compound; space group; system; theory; remark; result; lab value
vysotskite (PdS); -; -; HSE; -; calculated smallest direct gap 1.10 eV; optical gap = 1.6 eV (at an unstated temperature)
Sn2Na3ClF6; R-3c, No. 167; -; HSE; -; calculated band gap 4.37 eV; band gap = 3.88 eV (UV-vis-NIR diffuse reflectance)
YbP; Fm-3m, No. 225; -; r²SCAN; -; magnetization M 0.33 μB per atom; -
nickelphosphide (Ni3P); -; with r2SCAN cell and atomic positions; RPA; -; cohesive energy per atom 4.39 eV atom⁻¹; -
C15 Cr2Nb; -; -; r²SCAN; -; cell length a 6.911 Å; a = 6.974 Å (diffraction)
delafossite PdCoO2; R-3m, No. 166; -; vdW-DF3-opt2; -; "elastic constant C33 549 GPa; elastic constant C44 58.8 GPa; elastic constant C66 98.6 GPa"; -
Eu2O6S; C2/c, No. 15; -; r²SCAN; -; "cell length a 13.848 Å; b 4.180 Å; unit cell dimension c 8.112 Å; angle between the a and c axes 107.45 degrees"; -
NiLaC2; Amm2, No. 38; -; BLYP; -; atomic volume 14.7 A^3/atom; -
WCl4; C2/m, No. 12; -; r2SCAN+D3; -; atomic volume 23.3 A^3/atom; -
cubic Laves phase Fe2Lu; -; -; revPBE+D3; -; "local spin moment on Lu 0.25 Bohr magnetons; local spin moment on Fe 1.76 Bohr magnetons"; ordered moment = 1.7 μB (for Fe, by neutron diffraction)
rhombohedral GaF3; -; -; BEEF-vdW, with its ensemble's spread; -; formation energy -2.67 eV atom⁻¹; formation enthalpy = -1163 kJ/mol (hexagonal)
beta-UO3; P21; -; HSE06, corrected for spin-orbit coupling; -; calculated band gap 2.93 eV; band gap = 2.17 eV (experimental value quoted from Idriss)
chalcopyrite SnZnP2; -; with r2SCAN cell and atomic positions; r2SCAN with spin-orbit coupling, by independent particles and with the shift to HSE06's gap, where absorption reaches 1 per μm; -; calculated optical band gap energy 1.73 eV; band gap = 1.45 eV (chalcopyrite, 300 K, direct, undoped)
full-Heusler VRu2Si; -; -; PBE0; -; calculated smallest direct gap 1.70 eV; -
AsI3; R-3, No. 148; -; GGA-PBE; it relaxed far from the starting structure; "cell length a 7.331 Å; unit cell dimension c 22.748 Å"; a = 7.209, c = 21.436 Å (diffraction)
B2 TlBr; -; -; GGA-PBE; "too near zero to be told from an imaginary frequency; without LO-TO splitting"; maximum zone-center phonon frequency (no LO-TO splitting) 17 1/cm; zone-centre TO phonon = 43 cm⁻¹ (table mostly at 300 K)
rock salt YbSe; Fm-3m, No. 225; -; optB88-vdW; -; atomic volume 24.8 A^3/atom; volume = 22.67 Å³/atom (diffraction)
scheelite-type KIO4; -; -; PBE+D3; -; formation energy -0.75 eV atom⁻¹; formation enthalpy = -467.2 kJ/mol (298 K)
In2CdS4; Fd-3m, No. 227; -; r2SCANh; -; ε∞ 6.04; electronic permittivity = 6.5
TbPO4; I41/amd; -; LAK, Reuss's bound, as under hydrostatic pressure; -; bulk modulus 149 GPa; -
MnP-type PtGe; Pnma, No. 62; -; PBE0; -; atomic volume 16.3 A^3/atom; volume = 16.14 Å³/atom (diffraction)
wurtzite ZnS; P63mc; -; revTPSS; -; "elastic constant C33 136 GPa; elastic constant C44 25.9 GPa; elastic constant C66 30.0 GPa"; C33 = 138 GPa (single crystal, ultrasonic), C44 = 28.6 GPa, C66 = 32.4 GPa
Ag2KSbS4; I-42m, No. 121; -; PBE0; -; calculated band gap 2.38 eV; -
frankdicksonite (BaF2); -; -; PBE0; -; atomic volume 19.9 A^3/atom; volume = 19.86 Å³/atom (diffraction)
Ni3S4; Fd-3m, No. 227; -; PBE+D3; D3 may have made this false; local spin moment on Ni 0.00 Bohr magnetons; -
aragonite (CaCO3); -; -; revPBE; of the electrons alone, at long wavelengths; "refr. index 1.67; Δn 0.172"; refractive index = 1.62 (aragonite type, average over the principal directions), size of the birefringence = 0.156 (aragonite, at 589 nm)
LuSi; Cmcm; -; r2SCAN+rVV10; -; cohesive energy per atom 5.58 eV atom⁻¹; -
cubic SrTiO3; Pm-3m; -; GGA-PBEsol; the highest polar mode's; Γ-point TO mode frequency 533 1/cm; -
orthorhombic FeHoO3; -; -; r²SCAN; 4f moments left out; local spin moment on Fe 3.80 Bohr magnetons; ordered moment = 4.6 μB (for Fe, neutron diffraction)
B20 RuGe; P2_13, No. 198; -; vdW-DF-cx; -; formation energy -0.29 eV atom⁻¹; -
NaYbP2S6; P-1; -; HSE06, corrected for spin-orbit coupling; -; formation energy -0.94 eV atom⁻¹; -
C14 Laves phase Fe2Nb; -; -; RPBE; -; magnetization M 0.37 μB per atom; -